Simulation summary

| Crystal | Space group | Case | expt. | Theory | Remark | Result |
|---|---|---|---|---|---|---|
| V-W compound V3W5 | Im-3m | (110) plane strained biaxially by +0.75% | - | HSE06 | - | density of states within about 0.2 eV of the Fermi level 0.523 states/eV per atom; energy relative to the unstrained cell 1.563 meV/atom; mean in-plane stress, positive in tension 1.996 GPa |
| HfFe5 | F-43m | +2.4% uniaxial strain along [110] | - | PET-OMat-S (machine-learned potential) | - | volume 13 Å³/atom |
| ordered Sn0.5Ge0.5 | R-3m | - | - | PBEsol | - | density of states within about 0.2 eV of the Fermi level 0.182 states/eV per atom; mean Fermi velocity 5.400 10⁵ m/s |
| MgLa2SnO6 (magnesium lanthanum tin oxide) | R-3 | +1.6% uniaxial strain parallel to [0001] | - | r2SCAN | - | volume 13 Å³/atom |
| CdZr3N4 (cadmium zirconium nitride) | I4/mmm | - | - | r2SCAN | - | density of states within about 0.2 eV of the Fermi level 0.258 states/eV per atom |
| Mg5Au | P4/mmm | - | - | SCAN | - | density of states within about 0.2 eV of the Fermi level 0.354 states/eV per atom |
| ZrTaZn | Imma | on the lattice of ZrTaAl | - | r2SCAN | - | mean distance to the nearest neighbour 2.837 Å; mean distance from the Zn site to its 6 nearest neighbours 2.742 Å |
| GaAl3As4 | P-43m | -1.5% biaxial strain in the (001) plane | unstrained Ga0.25Al0.75As (alloy, F-43m): smallest direct gap = 2.42 eV (300 K, Schottky barrier photoresponse) | r2SCAN | - | theoretical smallest direct gap 1.657 eV |
| AlIn2P2As | I-4m2 | pressure: 2 GPa | - | r2SCAN | - | lattice constant a 4.078 Å; lattice constant c 17.32 Å; density 4.538 g/cm³; mean distance to the nearest neighbour 2.468 Å; shortest distance from Al to its first shell of neighbours 2.387 Å; longest distance from Al to its first shell of neighbours 2.387 Å |
| Sr2CuPdCl8 (strontium copper palladium chloride) | Fmmm | - | - | LDA | not the ground state; doubtful | highest zone-centre vibration of the computed cell 344.3 cm⁻¹ |
| AgAlTe2 (silver aluminum telluride) | Pmn21 | (100) plane strained biaxially by +1.6% | - | rev-vdW-DF2 | - | density of states within about 0.2 eV of the Fermi level 0.034 states/eV per atom; energy relative to the unstrained cell 3.291 meV/atom; mean in-plane stress, positive in tension 1.024 GPa |
| Nb-Al compound NbAl | Fd-3m | at the lattice parameters of WAl | - | PBEsol | doubtful | mean Fermi velocity 4.069 10⁵ m/s |
| BeZnS2 | P-4m2 | at 1.5 GPa | - | PBEsol | - | change in volume -1.626 % |
| GaAl4P3Se3 | Pmm2 | - | - | LDA | - | formation energy -0.7 eV/atom |
| RuCo2NiSi8 (ruthenium cobalt nickel silicide) | P4/mmm | (001) plane strained biaxially by +1% | - | BLYP | doubtful | density of states within about 0.4 eV of the Fermi level 0.372 states/eV per atom |
| Pt-Cu compound Pt3Cu | Cmmm | - | - | PBEsol | doubtful | mean Fermi velocity 4.726 10⁵ m/s |
| Y-Pd-Cu-Ga compound YPd4CuGa2 | P4/mmm | - | - | PET-OMAD-S (machine-learned potential) | without LO-TO splitting | highest zone-center phonon 208 cm-1 |
| CaHgIn2F10 (calcium mercury indium fluoride) | P-1 | - | - | DD-r2SCANH | - | theoretical band gap 7.6 eV |
| AuCd-type IrMo | - | (001) plane strained biaxially by -2% | - | r2SCAN | without LO-TO splitting | highest zone-center phonon 225 cm-1 |
| HgTl2SiSe4 | I-42m | (100) plane strained biaxially by -1.5% | - | HSE06 | - | theoretical smallest direct gap 1.417 eV; energy relative to the unstrained cell 2.291 meV/atom; mean in-plane stress, positive in tension -0.882 GPa |
| K2HgTe (potassium mercury telluride) | Fm-3m | - | - | PBEsol | - | static dielectric constant 15 |
| Ru3Rh2Al5 | P2/m | - | - | PBEsol | without LO-TO splitting | highest zone-center phonon 364 cm-1 |
| K3ScCl6 (potassium scandium chloride) | R-3 | - | - | HSE06+BSE | - | binding energy of the lowest direct exciton 2.350 eV; energy of the lowest bright exciton 3.895 eV; refractive index at 589 nm with excitons 1.758 |
| Zn3Ba3SbAs2H3 | R3 | - | - | WC | - | formation energy -0.8 eV/atom |
| MoSTe | Cm | +1.5% uniaxial strain parallel to [010] | - | r2SCAN+D3(BJ) | - | volume 22 Å³/atom |
| MoP (molybdenum phosphide) | Cmcm | at the lattice parameters of CrP | unstrained MoP (P-6m2): highest zone-centre phonon = 409 cm⁻¹ (single crystal, Raman at room temperature) | PBEsol | without LO-TO splitting | highest zone-center phonon 608 cm-1 |
| Cd2MgZn3Se6 (cadmium magnesium zinc selenide) | P1 | - | - | MACE-MPA-0 (machine-learned potential) | - | bulk modulus 48 GPa |
| Ir-Ni compound IrNi | P4/mmm | - | - | PBEsol | - | density of states within about 0.2 eV of the Fermi level 1.156 states/eV per atom; mean Fermi velocity 3.781 10⁵ m/s; Drude plasma energy (mean over directions) 7.314 eV; Drude plasma energy (in the basal plane) 7.540 eV; Drude plasma energy (along c) 6.840 eV; resistivity times mean free path, ρλ (mean over directions) 4.781 10⁻¹⁶ Ω m² |
| Sn3S2Se4 | P-3m1 | - | - | rVV10 | without LO-TO splitting | highest zone-center phonon 297 cm-1 |
| Zn2HgAsI3 | Pm | - | - | HSE06 | - | theoretical band gap 1.6 eV |
| Mg-Ta-Cu compound MgTaCu2 | Pmmm | - | - | PET-MAD-S 1.6 (machine-learned potential) | - | bulk modulus 111 GPa |
| TiCuAl2 | P4/mmm | - | - | EAM (force field) | doubtful: it relaxed to a cell whose proportions differ from the given one's by over 8% | lowest optical phonon at the zone centre (negative if imaginary) 138.4 cm⁻¹ |